DFT results

TiIr7 [Fm-3m] / DFT-PBEsol / V/N 14.1 Å³ per atom
D0a NbNi3 / PET-OMAD-S (machine-learned potential) / V/N 11.9 Å³ per atom; vs measured: volume = 12.44 Å³/atom (diffraction)
SrMg3Cu2 [P6/mmm, #191] / rev-vdW-DF2 / V/N 22.0 Å³ per atom
SrHfV2O8 [C2/m, #12] / PET-OMat-S (machine-learned potential) / V/N 16.1 Å³ per atom